[LDA] Pt3Ge in C2/m: theoretical energy gap = 0.00 eV
[optB86b-vdW] Cd₂Mg₂SeTe₃ in C2, no. 5: average electron effective mass = 0.13 m_0
[LDA] Cd₂MnRh in Fm3̄m, no. 225: net magnetic moment μ = 0.89 μB per atom
[r²SCAN] Sn2Si4C5Ge in P3m1, +1.2% biaxial strain in the (10-10) plane: c lattice constant = 17.11 Å, theoretical density = 4.772 g/cm^3, average nearest-neighbor distance = 1.989 Å, distance from carbon to the closest atom in its first coordination shell = 1.871 Å, maximum distance from C to its first-shell neighbors = 2.238 Å, ε_⊥ (normal to the (101̄0) plane) = -0.567 %
[GGA-PBE] Co₂Ni₃Si₁₀ in I4/mmm, no. 139, biaxially strained by -2.25% in the (001) plane: electronic DOS in a window of about ±0.4 eV centered on the Fermi energy = 0.169 states/eV per atom, total energy per atom referenced to zero strain = 8.683 meV per atom, direction-averaged in-plane stress σ_ip (positive for tension) = -4.943 GPa
[GGA-PBE] zinc tin trioxide in R3c, no. 161: average electron effective mass = 0.17 m_0
[PET-OMAD-S (machine-learned potential)] AgAlLa₄Sn₂ in C2/m, no. 12 (remark: without LO-TO splitting): ω_max(Γ) = 229 1/cm
[GGA-PBEsol] Pb2TiSnO6 in Pmm2, +0.75% biaxial strain in the (001) plane: lattice parameter along the a axis = 4.028 Å, b-axis lattice constant = 7.995 Å, c lattice constant = 4.109 Å, theoretical density = 8.495 g/cm^3, average nearest-neighbor distance = 2.052 Å, distance from lead to the closest atom in its first coordination shell = 2.499 Å
[GGA-PBE] SiO2 in P6222, at 4 GPa: atomic volume = 13.6 A^3/atom; vs lab value: SiO2 (P6222) at ambient pressure: volume 13.23 Å³/atom (diffraction)
[GGA-PBE] ordered Ge₀.₇₅Si₀.₂₅O₂ in R3̄, no. 148 (remark: doubtful): hole eff. mass (directional harmonic avg.) = 0.932 m_0
[PET-MAD-S 1.6 (machine-learned potential)] BP₂Sb in P3m1, no. 156: heat of formation = 0.22 eV/atom
[PET-OMat-S (machine-learned potential)] CuN₂TiTl in P4̄m2, no. 115: heat of formation = -0.32 eV/atom
[MACE-MPA-0 (machine-learned potential)] Co2PtNi in R3m: lowest zone-center optical phonon frequency (negative if imaginary) = 72.51 1/cm
[LDA] CS₂Ti₂ in I4/mmm, no. 139, [110], [001] shear strain component = +3.38%: electronic DOS in a window of about ±0.2 eV centered on the Fermi energy = 0.330 states/eV per atom
[GGA-PBE] Pd2Ni2GeSi3 in Pm, -1.5% biaxial strain in the (001) plane, other dimensions held: average nearest-neighbor distance = 2.341 Å, distance from germanium to the closest atom in its first coordination shell = 2.400 Å, maximum distance from Ge to its first-shell neighbors = 2.649 Å
[GGA-PBE] O₈SiSn₆ in P6₃mc, no. 186, uniaxial strain ε = +0.5% along [0001]: lattice parameter along the a axis = 7.399 Å, c lattice constant = 12.12 Å, theoretical density = 5.019 g/cm^3, average nearest-neighbor distance = 1.958 Å, distance from tin to the closest atom in its first coordination shell = 2.093 Å, maximum distance from Sn to its first-shell neighbors = 2.114 Å; vs lab value: unstrained O8SiSn6 (P63mc): a = 7.374, c = 11.96 Å (diffraction)